DFT results

Calculations on an Al_Ge center in orthorhombic Ti4Si3Ge (Fmmm, orthorhombic) (1 in 4) with GGA-PBEsol yield a substitutional energy of 0.1 eV.
With PW91, we obtain for a monoclinic AlNO4(001) slab (P2_1, monoclinic) (7.9 Å film) a theoretical E_g of 1.8 eV.
With r²SCAN, we obtain for a hexagonal CoAg(11-20) slab (P-6m2, hexagonal) (5.3 Å film) a mean density of states in a window of roughly ±0.2 eV centred on E_F of 0.707 states/eV per atom, a spin polarisation near the Fermi level of -57.50 % and a maximum local spin moment of 1.996 μ_B.
With GGA-PBEsol, we obtain for a wurtzite LiBr(10-10) slab (3.6 Å film) an average nearest-neighbor distance of 2.440 Å, a vertical distance between the film's topmost and bottommost nuclei of 1.657 Å and a shortest interatomic distance d_min of 2.440 Å.
Calculations on a rhombohedral CoZnAsBr(11-20) slab (R3m, rhombohedral) (5.3 Å film) with RPBE (remark: doubtful: it includes the strain energy of another functional's geometry) yield a γ_surf of 0.0 J/m².
Calculations on a Te_Bi center in tetragonal LuNiBi (I-4m2, tetragonal) (under -1% of biaxial strain in the (001) plane, 1 in 8) with PET-OMAD-S (machine-learned potential) yield a substitutional energy of -0.5 eV.
With GGA-PBEsol, we obtain for a tetragonal NaInTe2(101) slab (I4/mcm, tetragonal) (8.1 Å film) an electron affinity of 3.9 eV.
With MS2, we obtain for a (110) film of IrAl (about 11 Å thick) a mean density of states in a window of roughly ±0.2 eV centred on E_F of 0.320 states/eV per atom.
With GGA-PBE, we obtain for a neutral Cl_Br center in a sheet of Ti2N2ClBr (24-atom cell) (remark: doubtful) an IP of 6.3 eV.
Calculations on CuAu-type InGaP2 with PBE+D3(BJ) yield a theoretical widest DOS gap near the Fermi level E_F of 1.040 eV and a theoretical E_gap (HOMO-LUMO) of 1.040 eV. Experiment gives InGaP2 (phase not stated) a band gap of 1.83 eV (p-type).
Calculations on a neutral V_Au center in cubic Au2Bi (Fd-3m, cubic) (24-atom cell) with WC (remark: doubtful) yield a mean density of states in a window of roughly ±0.4 eV centred on E_F of 0.289 states/eV per atom.
Calculations on a cubic AlN(110) slab (F-43m, cubic) (4.7 Å film) with HSE yield a theoretical minimum vertical band gap of 3.314 eV. Experimentally, AlN (F-43m) has a smallest direct gap of 5.93 eV (film, spectroscopic ellipsometry).
With LDA, we obtain for a nanosheet of rhombohedral Tl2O (R-3m, rhombohedral) (4 layers) a theoretical E_g of 0.7 eV.
Calculations on a sheet of Ge2AsP (Cm) (2 layers) with PBE0@PBE (remark: doubtful) yield an IP of 5.4 eV.
With MACE-MPA-0 (machine-learned potential), we obtain for orthorhombic TaW2Mo3 (Cmm2, orthorhombic) (remark: without LO-TO splitting) a top zone-centre optical mode of 232 1/cm.
Calculations on orthorhombic HfMgB4 (Immm, orthorhombic) with GGA-PBEsol (remark: doubtful: it includes the strain energy of another functional's geometry) yield an energy of mixing ΔE_mix (reference states: MgB2 and HfB2, both in space group P6/mmm) of 59.42 meV atom⁻¹.
With GGA-PBE, we obtain for a Hf_Y center (site 3 of 3) in rhombohedral Y3ScO6 (R3, rhombohedral) (1 in 9) an a-axis lattice constant of 5.683 Å, a cell parameter along the c axis of 14.84 Å, an average of the 6 shortest interatomic distances from the doping site of 2.137 Å and an atomic volume change ΔΩ/Ω_0 of -1.056 %.
Calculations on tetragonal HfZrN2 (P4/mmm, tetragonal) (under -0.8% of biaxial strain in the (001) plane) with SCAN yield a mean density of states in a window of roughly ±0.4 eV centred on E_F of 0.287 states/eV per atom.
Calculations on a face-centered cubic Mg(311) slab (5.4 Å film) with r²SCAN yield a theoretical E_g of 0.0 eV. Experimentally, bulk Mg (hex, P63/mmc) has a band gap of 0 eV (a metal, no gap).
Calculations on the (101) surface of stishovite (SiO2) (P42/mnm) (6.8 Å film) with HSE06@PBE yield a theoretical E_g of 6.4 eV. When bulk SiO2 (P42/mnm) is measured, the optical gap is 8.75 eV (single crystal, 290 K, optical absorption threshold).
With GGA-PBEsol, we obtain for a neutral V_Au center (site 3 of 3) in monoclinic AgCuAu3Sn3 (Pm, monoclinic) (32-atom cell, from the pure elements) (remark: doubtful: it includes the strain energy of another functional's geometry) a formation enthalpy of 1.0 eV.
With GGA-PBE, we obtain for a wolframite-type ScTaO4(001) slab (5.2 Å film) an electron affinity of 3.9 eV.
Calculations on a tetragonal NaMgAs(101) slab (P4/nmm, tetragonal) (11.2 Å film) with rev-vdW-DF2 yield an IP of 5.0 eV.
With PW91, we obtain for trigonal Nb2CN (P3m1, trigonal) a mean density of states in a window of roughly ±0.2 eV centred on E_F of 0.686 states/eV per atom.
With PET-OMat-S (machine-learned potential), we obtain for monoclinic WMoS4 (Pm, monoclinic) (remark: doubtful: it includes the strain energy of another functional's geometry) a ΔH_f of -0.8 eV/atom.
With PET-OMat-S (machine-learned potential), we obtain for TiCoNiAl (P4mm) a lowest ω_opt(Γ) (< 0 if imaginary) of 157.3 1/cm.
Calculations on tetragonal In4AlP2As3 (I-4m2, tetragonal) with GGA-PBEsol yield an incompressibility of 63 GPa.
Calculations on tetragonal RuRh (P4/mmm, tetragonal) with GGA-PBEsol yield a volume per atom of 13 A^3/atom.
With GFN1-xTB (tight binding), we obtain for a neutral V_Si center in monoclinic Ge3Si (C2/m, monoclinic) (under +1% of biaxial strain in the (11-20) plane, 32-atom cell) a theoretical E_gap (HOMO-LUMO) of 0.000 eV.
With LDA, we obtain for a neutral P_i center in CuAu-ordered Ga2PAs (P-4m2, tetragonal) (32-atom cell) a theoretical widest DOS gap near the Fermi level E_F of 0.537 eV and a theoretical E_gap (HOMO-LUMO) of 0.000 eV. Experimentally, undoped GaP0.5As0.5 (alloy, F-43m) has a band gap of 2.05 eV.
With PET-OMat-S (machine-learned potential), we obtain for a neutral S vacancy in CuInS2 (P63/mmc) (32-atom cell, from the pure elements) a formation enthalpy of 2.3 eV.
Calculations on tetragonal AlInGa2Sb4 (P-42m, tetragonal) with revPBE+D3(BJ) (remark: doubtful: it includes the strain energy of another functional's geometry) yield an energy of mixing ΔE_mix (reference states: Al3InSb4 and InGa3Sb4, both in space group P-43m) of 2.153 meV atom⁻¹.